{"compound": "Ba2GaSnAs", "space_group": "P2_1/m", "method": "DFT-LDA", "calculated band gap [eV]": 0.00}
{"compound": "CuAuAgZn4", "space_group": "P2/m", "method": "DFT-LDA", "calculated band gap [eV]": 0.00}
{"compound": "W3Ag", "space_group": "Immm", "system": "(0 1 0) surface plane, 6.6 Å film", "method": "GGA-PBEsol", "calculated band gap [eV]": 0.00}
{"compound": "Zr2NiP2", "space_group": "P6_3/mmc", "system": "(11-20) surface plane, 7.5 Å film", "method": "HSE", "calculated band gap [eV]": 0.00}
{"compound": "Nb3Te2", "space_group": "I4/mmm", "system": "two-dimensional (2D) nanosheet, 2 layers", "method": "HSE06+D3(BJ)", "calculated band gap [eV]": 0.00}
{"compound": "ZnSe (zinc selenide)", "space_group": "Pmmn", "system": "(1 0 0) surface plane, 8.0 Å film", "method": "HSE", "calculated band gap [eV]": 2.88, "measured": "bulk ZnSe (F-43m): band gap 2.82 eV"}
{"compound": "Ta5Mo2", "space_group": "C2/m", "system": "(0 0 1) surface plane, 7.2 Å film", "method": "HSE", "calculated band gap [eV]": 0.00}
{"compound": "Cd3STe2", "space_group": "P3m1", "system": "(11-20) surface plane, 11.1 Å film", "method": "r²SCAN", "calculated band gap [eV]": 1.63}
{"compound": "SnO (tin monoxide)", "space_group": "Pca2_1", "method": "HSE", "calculated band gap [eV]": 2.26, "measured": "SnO (P4/nmm): band gap 0.7 eV (indirect, approximate)"}
{"compound": "Y3PdAg2", "space_group": "P-3m1", "system": "(11-20) surface plane, 5.0 Å film", "method": "HSE", "calculated band gap [eV]": 0.00}
{"compound": "MnIr3", "space_group": "P-6m2", "system": "(11-20) surface, 4.0 Å film", "method": "DFT-LDA", "calculated band gap [eV]": 0.00}
{"compound": "Sr2PdAl", "space_group": "R3m", "system": "(11-20) surface plane, 4.4 Å film", "method": "HSE", "calculated band gap [eV]": 0.00}